First-principles data

Sn3Ge3Si6N16 [P1]
functional: PBEsol
m_e*: 0.33 m_e

BiCoS3 [P4mm], under uniaxial strain of -2% in the [001] direction
functional: PET-OMat-S (machine-learned potential)
remark: doubtful: it relaxed to a cell whose proportions differ from the given one's by over 8%
strain-induced change in total energy: 0.866 meV per atom
applied uniaxial stress (σ > 0 for tension): -0.736 GPa

hexagonal WS2, ε_biax = +1.5% in the (0001) plane
functional: optB88-vdW
remark: without LO-TO splitting
highest phonon wavenumber at q = 0 (without LO–TO splitting): 417 cm⁻¹
measured: unstrained WS2 (P63/mmc): highest zone-centre phonon 438.3 cm⁻¹ (powder, 300 K, infrared reflectance)

HfZr3O8 [Pm]
functional: PBEsol
formation enthalpy: -3.5 eV atom⁻¹